{"compound": "B2 PtTi", "space_group": "No. 221", "method": "DFT (r2SCAN)", "DOS within ~0.2 eV of E_F [states/eV per atom]": 1.331, "mean carrier speed at the Fermi energy [10⁵ m/s]": 4.039}
{"compound": "Ge2Si3Sn", "space_group": "No. 156", "method": "DFT-PBEsol", "average volume per atom [Å3/atom]": 23}
{"compound": "MgZnO2", "space_group": "R3m", "method": "DFT-PBE", "frequency of the lowest Γ-point optical mode (negative values denote imaginary frequencies) [cm⁻¹]": 119.1, "⟨ε_∞⟩": 3.829, "n_∞ (orientational average)": 1.957}
{"compound": "orthorhombic lanthanum scandate", "space_group": "No. 62", "system": "+3% uniaxial strain parallel to [100]", "method": "DFT (r2SCAN)", "frequency of the lowest Γ-point optical mode (negative values denote imaginary frequencies) [cm⁻¹]": 89.71}
{"compound": "B5GaN6", "space_group": "No. 189", "system": "ε_biax = -2.4% in the (11-20) plane", "method": "GFN1-xTB (tight binding)", "remark": "doubtful: it relaxed to a cell whose proportions differ from the given one's by over 8%", "hole conductivity effective mass (directional harmonic mean) [m_e]": 1.048, "E_strain [meV atom⁻¹]": 10.81, "mean biaxial stress (tension positive) [GPa]": -7.030}
{"compound": "PbGeS4", "space_group": "Cmmm", "method": "SevenNet-0 (machine-learned potential)", "remark": "doubtful: it relaxed to a cell whose proportions differ from the given one's by over 8%", "ΔE_f [eV/atom]": 0.1}
{"compound": "YGaN2 (yttrium gallium nitride)", "space_group": "No. 123", "system": "under 3 GPa", "method": "DFT-PBE", "G_VRH [GPa]": 105.0, "Young's modulus E in the Hill approximation [GPa]": 260.1, "second-order elastic constant C11 [GPa]": 322.1, "second-order elastic constant C12 [GPa]": 69.29, "second-order elastic constant C13 [GPa]": 103.7, "second-order elastic constant C33 [GPa]": 296.6}
{"compound": "InAlN2 (indium aluminum nitride)", "space_group": "No. 160", "system": "under 1.5 GPa", "method": "DFT-PBEsol", "average volume per atom [Å3/atom]": 13}
{"compound": "HfTa2Nb2C5 (hafnium tantalum niobium carbide)", "space_group": "No. 44", "method": "DFT-PBE", "ΔE_f [eV/atom]": -0.7}
{"compound": "PbSeTeZn", "space_group": "No. 69", "method": "DFT (r2SCAN)", "DOS within ~0.2 eV of E_F [states/eV per atom]": 0.296}
{"compound": "Na2TaNbO6 (sodium tantalum niobium oxide)", "space_group": "No. 146", "system": "ε_biax = +1% in the (0001) plane", "method": "HSE06@PBE", "calculated minimum direct band gap [eV]": 4.427}
{"compound": "Ti4NbN5", "space_group": "C2/m", "system": "+1.5% biaxial strain in the (100) plane", "method": "DFT-PBE", "average volume per atom [Å3/atom]": 10}
{"compound": "intermetallic YFeCu", "space_group": "No. 74", "system": "ε_biax = -1% in the (001) plane", "method": "DFT-PBE", "magnetic moment [μB per atom]": 0.4}
{"compound": "VAlO3", "space_group": "R3c", "system": "spins alternating (10-10) planes", "method": "DFT-PBE", "magnetic moment [μB per atom]": 0.0}
{"compound": "C2SiW", "space_group": "No. 186", "method": "AM05", "ΔE_f [eV/atom]": 0.3}
{"compound": "titanium orthosilicate (TiSiO4)", "space_group": "No. 5", "system": "ε_biax = -1% in the (001) plane", "method": "DFT-PBEsol", "remark": "doubtful", "hole conductivity effective mass (directional harmonic mean) [m_e]": 1.932}
{"compound": "YPt3B (yttrium platinum boride)", "space_group": "No. 221", "method": "DFT-PBEsol", "average volume per atom [Å3/atom]": 16}
{"compound": "titanium dioxide (TiO2)", "space_group": "No. 137", "lab value": "TiO2 (P42/mnm): volume 10.39 Å³/atom (300 K, diffraction)", "method": "CHGNet 0.3.0 (machine-learned potential)", "average volume per atom [Å3/atom]": 10}
{"compound": "Sc4InGaN6 (scandium indium gallium nitride)", "space_group": "No. 12", "method": "PET-OMat-S+D3(BJ) (machine-learned potential)", "average volume per atom [Å3/atom]": 11}
{"compound": "VNbSe4 (vanadium niobium selenide)", "space_group": "No. 14", "system": "FM", "method": "DFT (r2SCAN)", "remark": "doubtful: it includes the strain energy of another functional's geometry", "ΔE_f [eV/atom]": -0.8}
{"compound": "ZrSSe", "space_group": "P-3m1", "method": "DFT (LDA)", "average volume per atom [Å3/atom]": 22}
{"compound": "Cd2MgS3 (cadmium magnesium sulfide)", "space_group": "No. 156", "system": "ε_biax = +2.4% in the (0001) plane", "method": "DFT-PBEsol", "out-of-plane strain ε_⊥ for the (0001) orientation [%]": -2.118}
{"compound": "α-Ti", "space_group": "P63/mmc", "lab value": "volume 17.66 Å³/atom (diffraction)", "method": "DFT (r2SCAN)", "average volume per atom [Å3/atom]": 17}
{"compound": "InAl3Sb4", "space_group": "Amm2", "method": "DFT-PBE", "average electron effective mass [m_e]": 0.05}